Within HISS, the Y₂Cu₂O₅ (010) surface in C2/m (5.8 Å film) (remark: doubtful: this k-mesh is coarse for a metal) is found to have an ionization potential of 4.71 eV. Hf₄Co₇Ge₆ in Im-3m was studied in PBEsol+DMFT, where its largest long-lived d-shell local moment in the paramagnetic state equals 0.156 Bohr magnetons and its maximum equal-time d-shell moment equals 1.421 Bohr magnetons. Within HISS, the cobalt monogermanide (001) surface in Pnma (9.1 Å film) is found to have a calculated Eg of 0.00 eV. In the lab, bulk CoGe (P213) shows a band gap of 0 eV (metallic, no gap). The (001) surface of PtBiSe in P213 (6.4 Å film) was studied in DFT (PBEsol), where its calculated Eg equals 0.17 eV. When bulk PtBiSe (pyrite type) is measured, the band gap is 0 eV (a metal, no gap). Neutral V_{Rh} (site 2 of 3) in Sr₃Rh₈B₆ in Fmmm (34-atom cell) was studied in r2SCAN meta-GGA, where its density of states N(E) averaged over approximately EF ± 0.4 eV equals 0.255 states/eV per atom. Within SG4, neutral Ge_{Sn} (site 5 of 5) in Sn₅Ge₉ in Cm (42-atom cell, Ge-rich) (remark: doubtful: it includes the strain energy of another functional's geometry) is found to have an E_form of 0.14 eV. Li_{Pd} (next to 4 Ag and 8 Pd) in Pd₄Ag in C2/m (1 in 28) was studied in DFT (PBEsol) (remark: doubtful: it relaxed to a cell whose proportions differ from the given one's by over 8%), where its density of states N(E) averaged over approximately EF ± 0.4 eV equals 1.329 states/eV per atom. Mo_{Ru} in TaRuCu₂ in I4/mmm (1 in 9) was studied in r²SCAN+rVV10, where its substitution energy E_sub equals 1.34 eV.